First-principles data

We ran r2SCAN on Ga2Ca2NaN2H (No. 139) and found that its elastic shear modulus is 47 GPa and its Young modulus is 114 GPa. When SnZnSb2 (No. 122) is calculated with r2SCAN+rVV10, the elastic shear modulus is 27 GPa and the Young modulus is 69 GPa. When Zn12Cu3Mg2Ca2 (No. 166) is calculated with r2SCAN, the elastic shear modulus is 46 GPa and the Young modulus is 117 GPa. When FeLiNa3H6 (No. 167) is calculated with r2SCAN+rVV10, the elastic shear modulus is 32 GPa and the Young modulus is 75 GPa. We ran r2SCAN+U on MoMgO4 (No. 33) and found that its elastic shear modulus is 23 GPa and its Young modulus is 60 GPa. We ran r2SCAN on boehmite (AlO2H) (No. 36) and found that its elastic shear modulus is 76 GPa and its Young modulus is 185 GPa. Experiment gives AlO2H (Pmn21) a shear modulus of 145.2 GPa (single crystal, Brillouin scattering). When Al3Os2MnGe2 (No. 123) is calculated with r2SCAN, the elastic shear modulus is 108 GPa and the Young modulus is 262 GPa. We ran r2SCAN on Pt2K2Ge (No. 71) and found that its elastic shear modulus is 25 GPa and its Young modulus is 65 GPa. We ran r2SCAN+rVV10 on SnMgTl2Se4 (No. 121) and found that its elastic shear modulus is 16 GPa and its Young modulus is 41 GPa. When TiCr2O5 (No. 15) is calculated with r2SCAN, the elastic shear modulus is 112 GPa and the Young modulus is 285 GPa. When SiTe4 (No. 81) is calculated with r2SCAN+rVV10, the elastic shear modulus is 13 GPa and the Young modulus is 31 GPa. We ran r2SCAN+rVV10 on Te8S (No. 5) and found that its elastic shear modulus is 15 GPa and its Young modulus is 36 GPa.